Computed values

Formula & Space group & System & Theory & Remark & Electron affinity [eV] & experimental value \\
\hline
NaAlSi(100) surface & #129 & 4.1 Å film & RPBE & - & 2.71 & - \\
corundum-type indium oxide(0001) surface & #167 & 7.4 Å film & HSE06@PBE & - & 4.95 & In2O3 (Ia-3): electron affinity 4.5 eV \\
ZrSnS2Se2 & #6 & atomically thin sheet, 2 layers & HSE03 & doubtful & 6.16 & - \\
3R-MoSSe & R3m & sheet, 2 layers & DFT-LDA & doubtful & 3.87 & - \\
BaAl2Si2(010) surface & #62 & 4.3 Å film & DFT (PBE) & - & 3.20 & - \\
SnGeSi(100) surface & #46 & 4.1 Å film, hydrogen-capped & r2SCAN meta-GGA & - & 3.01 & - \\
SrCl2 (strontium chloride) & #58 & (010) surface plane, 13.3 Å film & DFT (PBEsol) & - & 2.50 & - \\
Bi2InSbTe6 & - & V_Te⁰ (next to 2 Bi and 1 In) in a sheet, 20-atom cell & DFT (PBE) & doubtful & 4.64 & - \\
Na2S (sodium sulfide) & #225 & (110) surface plane, 15.8 Å film & DFT (PBE) & - & 2.22 & - \\
PdSeO3 (palladium selenite) & #11 & atomically thin sheet, 1 layer & rev-vdW-DF2 & - & 4.33 & - \\
MgTa2O6 & P42/mnm & (001) surface, 9.2 Å film & DFT-LDA & - & 5.20 & - \\
WSTe & #160 & atomically thin sheet, 1 layer & DFT-LDA & doubtful & 4.64 & - \\
titanium dioxide-II(010) surface & #60 & 8.2 Å film & DFT (PBE) & - & 4.51 & TiO2 (phase not stated): electron affinity 3.9 eV \\
Be2Cd3S4Te & I-4m2 & (100) surface, 3.9 Å film & DFT (PBEsol) & - & 3.14 & - \\
AlOCl & Pmmn & sheet, 3 layers & r2SCAN meta-GGA & - & 1.56 & - \\
AlN & Fm-3m & (001) surface, 8.1 Å film & HSE06@PBE & - & 1.22 & AlN (P63mc): electron affinity 1.9 eV \\
SnBiSbTe4 & #160 & atomically thin sheet, 1 layer & r2SCAN+rVV10 & doubtful & 4.25 & - \\
SnHfO4 & Cmmm & (100) surface, 10.2 Å film & DFT (PBEsol) & - & 6.18 & - \\
diamond-cubic germanium(111) surface & #227 & 13.1 Å film, hydrogen-capped & WC & - & 4.04 & - \\
WSSe & #6 & atomically thin sheet, 1 layer & PBE+D3(BJ) & doubtful & 3.24 & - \\
phenacite-type germanium nitride(0001) surface & - & 7.7 Å film & DFT (PBEsol) & - & 5.14 & - \\
Sb2S3 (antimony trisulfide) & - & atomically thin sheet & HSE03 & - & 4.62 & - \\
InAs & - & (110) film, about 11 Å thick, with P for the outermost As & HSE06 hybrid DFT & - & 4.08 & - \\
ordered SnS0.5Se1.5 & #6 & atomically thin sheet, 2 layers & PBE0@PBE & doubtful & 4.95 & - \\
GaAl2P3 & - & (010) film, about 12 Å thick ({110} on the underlying cubic axes) & PBE+D3 & - & 4.31 & - \\
2H-tungsten ditelluride & - & atomically thin sheet, 2 layers & HSE06 hybrid DFT & - & 3.51 & - \\
PbSnBr4 & #12 & atomically thin sheet, 2 layers & rev-vdW-DF2 & - & 4.48 & - \\
hexagonal cadmium telluride(11-20) surface & - & 11.5 Å film & SCAN & - & 3.74 & CdTe (F-43m): electron affinity 4.28 eV (p-type) \\
ordered ZnS0.5Se0.5(11-20) surface & #156 & 7.9 Å film & HSE06 hybrid DFT & - & 3.27 & - \\
3R-indium monoselenide & - & atomically thin sheet, 2 layers & PBE+D3 & - & 4.58 & InSe (layered, R3m): electron affinity 4.45 eV (few layers) \\
chalcopyrite magnesium silicon nitride(110) surface & - & 9.8 Å film & r2SCAN meta-GGA & - & 2.40 & - \\
cristobalite-like germanium diselenide(110) surface & #122 & 10.2 Å film & HSE06@PBE & - & 4.39 & - \\